Calculated properties

The (100) surface of CsRbO2 in Imm2 (6.3 Å film) was studied in DFT-PBEsol, where its ionization potential (IP) equals 1.99 eV.

AgCo3Cu2Sn2 in Pmm2, orthorhombic was studied in PET-OMat-S (machine-learned potential), where its average volume per atom equals 14.4 Å^3/atom.

Within DFT-PBE, AgAl(11-20) surface in R-3m, rhombohedral (5.8 Å thick) is found to have a work function Φ of 3.95 eV.

Within DFT-PBEsol, a neutral Vac_O center (next to 4 Sr) in strontium pyrotantalate (Sr2Ta2O7) in Fd-3m, cubic (44 atoms per supercell, pure elements as reference) (remark: doubtful: it includes the strain energy of another functional's geometry) is found to have an energy of formation of 5.48 eV.

The (10-10) surface of 2H-AuAlO2 in P63/mmc (5.1 Å film) was studied in MACE-MPA-0 (machine-learned potential), where its γ_surf equals 0.79 J/m2.

The (11-20) surface plane of zinc germanium arsenide (ZnGeAs2) in R3m, rhombohedral (8.0 Å thick) was studied in DFT-PBEsol, where its mean nearest-neighbour distance equals 2.394 Å, its film thickness (nucleus to nucleus) equals 6.938 Å and its closest atom–atom distance equals 2.337 Å.

Within DFT-PBE, Hf3Zr2N5 in Immm is found to have a density of states N(E) averaged over approximately EF ± 0.4 eV of 0.309 states/eV per atom.

BeP2Si(11-20) surface in R3m, rhombohedral (9.0 Å thick) was studied in PET-OMat-S (machine-learned potential), where its γ_surf equals 0.94 J/m2.

CoCu3(110) surface in Pmmm, orthorhombic (4.1 Å thick) was studied in DFT-PBEsol, where its magnetization M equals 0.44 μ_B/atom.

Mg2CdZn3O6 in P3m1 was studied in DFT-PBE (remark: doubtful: it includes the strain energy of another functional's geometry), where its E_form equals -1.80 eV/atom.

Mg2HgZn2Te5 in R3m was studied in revPBE+D3(BJ), where its computed direct band gap equals 0.581 eV.

Ga12SbSe3Te8 in P31m, trigonal (intermediate defect pair) was studied in r²SCAN+D4 (remark: doubtful: it includes the strain energy of another functional's geometry), where its pair binding energy (negative = bound) equals 0.036 eV.

ordered Cs0.75K0.25 in Fm-3m, cubic was studied in SCAN, where its density of states N(E) averaged over approximately EF ± 0.4 eV equals 1.031 states/eV per atom.

Within DFT-PBEsol, a neutral Ge_C center in CGeSi2 in P6_3mc, hexagonal (supercell of 32 atoms) is found to have a mean outward NN displacement Δr around the defect of 0.287 Å and a largest displacement of a host atom of 0.393 Å.

ordered Si0.125Ge0.875 in P3m1, trigonal was studied in DFT-PBEsol, where its computed energy of the lowest unoccupied state relative to the highest occupied state equals 0.054 eV.

A P_C center in a sheet of carbon (C) (3.12% P doping) was studied in rSCAN, where its ionization potential (IP) equals 4.64 eV.

In experiments on bulk HfSe2 (P-3m1), the band gap is 1.24 eV (300 K, transmittance and thermoreflectance). Within DFT-PBE, a two-dimensional (2D) nanosheet of 1T-hafnium diselenide (number of layers: 2) is found to have a computed bandgap of 0.43 eV.

A two-dimensional (2D) nanosheet of BiSbSeTe2 in C2/m, monoclinic (number of layers: 2) was studied in PBE+D3(BJ), where its ionization potential (IP) equals 4.91 eV.

Mo2NbW2 in Fmm2, orthorhombic was studied in DFT-PBEsol, where its average volume per atom equals 15.8 Å^3/atom.

An Ag_Cu center in AuCu I (25% Ag doping) was studied in DFT-PBEsol, where its c-axis lattice parameter equals 3.796 Å, its doped-site bond distance d_avg, averaged over the 12 nearest neighbours equals 2.762 Å and its volume change per atom equals 5.229 %.

Within PET-OMat-S (machine-learned potential), IrPd3 in P-3m1 is found to have a G_VRH of 61.25 GPa, a Hill Young's modulus EH of 166.3 GPa, an elastic stiffness constant C11 of 314.0 GPa, an elastic stiffness constant C12 of 158.4 GPa, an elastic stiffness constant C13 of 129.1 GPa and an elastic stiffness constant C33 of 296.7 GPa.

Within DFT-PBEsol, the (100) surface of LaRhSi3 in I4mm (12.7 Å film) is found to have a density of states N(E) averaged over approximately EF ± 0.2 eV of 0.372 states/eV per atom.

As measured, GeTe (R3m) has an electron affinity of 4.2 eV (2e+20 carriers per cm³, from Al-Al2O3-GeTe junction, tunnelling). rhombohedral germanium telluride(11-20) surface (6.3 Å thick) was studied in DFT-PBE, where its CBM depth below vacuum equals 4.31 eV.

Within r²SCAN+D4, a two-dimensional (2D) nanosheet of aluminium chloride (AlCl3) in C2/m, monoclinic (number of layers: 2) (remark: doubtful) is found to have an average electron effective mass of 1.17 m_0.